{"formula": "Ni4GeSi", "sg": "P-6m2, no. 187", "case": "at 6 gigapascals", "xc": "DFT-r2SCAN", "theoretical bandgap [eV]": 0.0}
{"formula": "SiGe5", "sg": "I-4m2, no. 119", "case": "at 3 gigapascals", "xc": "GW (G0W0 from PBE)", "theoretical bandgap [eV]": 0.8}
{"formula": "rock-salt strontium telluride", "case": "ε = +2% along [111], all other strain components zero", "xc": "DFT-r2SCAN", "theoretical bandgap [eV]": 2.2, "measured": "unstrained SrTe (Fm-3m): smallest direct gap = 3.6 eV (optical spectroscopy)"}
{"formula": "Sr2PbTiO6", "sg": "P4mm, no. 99", "xc": "DFT-HSE06", "theoretical bandgap [eV]": 2.2}
{"formula": "SnGeS2", "sg": "Cm, no. 8", "case": "+1.5% biaxial strain in (001), no Poisson relaxation", "xc": "r2SCAN0", "remark": "doubtful: the gap is so narrow that the bands may be crossed or inverted", "theoretical bandgap [eV]": 0.1}
{"formula": "wurtzite aluminum nitride", "case": "-2.4% biaxial strain parallel to (10-10)", "xc": "GW (G0W0 from PBE)", "theoretical bandgap [eV]": 5.8, "measured": "unstrained AlN (2H, P63mc): band gap = 6.2 eV (direct)"}
{"formula": "Ga2InN3", "sg": "P63mc, no. 186", "xc": "DFT-HSE06", "theoretical bandgap [eV]": 1.6}
{"formula": "InAsS2", "sg": "P-6m2, no. 187", "case": "lattice parameters set to InSbS2 values", "xc": "DFT-HSE06", "theoretical bandgap [eV]": 0.0}
{"formula": "Ta2SiTe2", "case": "sheet", "xc": "DFT-PBE", "theoretical bandgap [eV]": 0.0}
{"formula": "Ag4ClI3", "sg": "P3m1", "xc": "PBE0@PBE", "theoretical bandgap [eV]": 2.8}
{"formula": "hafnium disulfide", "case": "2D form", "xc": "GLLB-SC", "theoretical bandgap [eV]": 2.5}
{"formula": "SnSiNSb", "sg": "P3m1, no. 156", "case": "at 6 gigapascals", "xc": "DFT-r2SCAN", "theoretical bandgap [eV]": 0.0}
{"formula": "SiGe", "sg": "P3m1, no. 156", "case": "+1.5% strain applied along the [0001] axis", "xc": "HSE06@PBE", "theoretical bandgap [eV]": 0.7, "measured": "Si0.5Ge0.5 (alloy, amorphous): optical gap = 1.45 eV (film, hydrogenated a-Si,Ge:H, about 50 at.% Ge, glow discharge, Tauc plot)"}
{"formula": "Al6P5N", "sg": "P31m, no. 157", "case": "+1.2% biaxial strain parallel to (0001)", "xc": "DFT-PBE", "theoretical bandgap [eV]": 1.5}
{"formula": "Li2CuBr3", "sg": "P-3m1, no. 164", "xc": "DFT-HSE06", "theoretical bandgap [eV]": 3.3}
{"formula": "Hf2TaTiSi4", "sg": "Pm", "xc": "rev-vdW-DF2", "theoretical bandgap [eV]": 0.0}
{"formula": "Ta6NbC7", "sg": "Immm", "xc": "DFT-r2SCAN", "theoretical bandgap [eV]": 0.0}
{"formula": "SnGe3", "sg": "R3m, no. 160", "case": "-1% biaxial strain parallel to (11-20)", "xc": "DFT-PBEsol", "theoretical bandgap [eV]": 0.0}
{"formula": "MoReSe4", "sg": "P-6m2, no. 187", "xc": "optB88-vdW", "theoretical bandgap [eV]": 0.0}
{"formula": "HfZrTi2O8", "sg": "Cm, no. 8", "case": "strained +2.25% in shear between [010] and [100]", "xc": "DFT-PBE", "theoretical bandgap [eV]": 2.8}
{"formula": "ScGa3O6", "sg": "P-3m1", "xc": "DFT (LDA)", "theoretical bandgap [eV]": 2.0}
{"formula": "Hf3TiN4", "sg": "C2/m, no. 12", "case": "+0.75% biaxial strain parallel to (010)", "xc": "DFT-PBEsol", "theoretical bandgap [eV]": 0.0}
{"formula": "YSc2Al3N6", "sg": "C2/m, no. 12", "xc": "DFT-PBE", "theoretical bandgap [eV]": 0.7}
{"formula": "Ta3Nb2VN6", "sg": "P3, no. 143", "case": "+2.4% biaxial strain in (0001), no Poisson relaxation", "xc": "DFT-r2SCAN", "theoretical bandgap [eV]": 0.0}